Compound  Symmetry  Theory  Remark  Formation energy from the elements [eV/atom]  experiment
ScCu2Ga  P4/mmm, tetragonal  optB88-vdW  -  -0.2  -
LaZnAuAg  R3m, rhombohedral  r2SCAN+SOC  -  -0.5  -
B11 TiAg  -  PBEsol  -  -0.1  formation enthalpy = -3.199 kJ/mol (powder, direct synthesis calorimetry)
Cu2GaBTeSe3  P1  PET-MAD-S 1.6 (machine-learned potential)  -  -0.3  -
Sc2HfRu3Si3  Amm2  r²SCAN  -  -1.0  -
NbNi2Al  P4/mmm, tetragonal  MS-B86bl  -  -0.5  -
ordered Na0.5Li1.5Se  P-4m2, tetragonal  HSE06  doubtful: it includes the strain energy of another functional's geometry  -1.3  -
Hf2ZrZn3Al6  C2/m, monoclinic  r²SCAN  -  -0.5  -
Ti5WAu2  P-4m2  r²SCAN  -  -0.3  -
Pt2AgAu5  I4/mmm, tetragonal  r2SCAN+rVV10  doubtful: it includes the strain energy of another functional's geometry  0.0  -
Ag3InSnBi  R3, rhombohedral  r²SCAN  -  0.1  -
ScSbS2F2  Pmn21, orthorhombic  SevenNet-l3i5+D3(BJ) (machine-learned potential)  -  -2.0  -
Mg4ScAg  P4/mmm, tetragonal  PBEsol  -  -0.1  -
Ag2CuAl9  P-3m1, trigonal  PET-OMat-S (machine-learned potential)  -  0.0  -
SrMg2Si2O7  Imm2, orthorhombic  PBEsol  -  -2.8  -
LaCu3Si  P4mm, tetragonal  r²SCAN  -  -0.4  -
HfSc2Ru3  P4/mmm, tetragonal  r²SCAN  -  -0.7  -
ordered Ta0.25Nb0.75C  Pm-3m, cubic  r2SCAN-L  -  -0.7  -
Mn2HgSeTe2  Cm, monoclinic  AM05  not the ground state; doubtful: it includes the strain energy of another functional's geometry  0.0  -
CsLi2As  Pmmn, orthorhombic  LDA  -  -0.6  -
Ni4ZnSb  C2/m, monoclinic  MACE-MPA-0 (machine-learned potential)  -  -0.1  -
Sr3Al2SnGe  Imm2, orthorhombic  HSE06  -  -0.5  -
ZnGa2STe3  P1, triclinic  PBEsol+D3(BJ)  -  -0.4  -
ordered W0.8Mo0.2C  P-6m2, hexagonal  r2SCAN-L  -  -0.2  -
TiMoRu3Ni3  P4mm, tetragonal  r²SCAN  -  -0.2  -
SiGe7  Pmm2  r²SCAN  -  0.0  -
AuCu2PSe4  I-42m, tetragonal  r²SCAN  -  -0.1  -
K2CuF2Br2  C2/m  r2SCAN+rVV10  -  -2.0  -
TiMo2Ru  Immm  HSE06  -  -0.3  -
MnFe2Rh  I4/mmm, tetragonal  PBEsol  doubtful  0.0  -
Ta2NbWMo2  Cmmm, orthorhombic  PBEsol  -  -0.1  -
Sc3AgIn2  P4/mmm  LAK  -  -0.4  -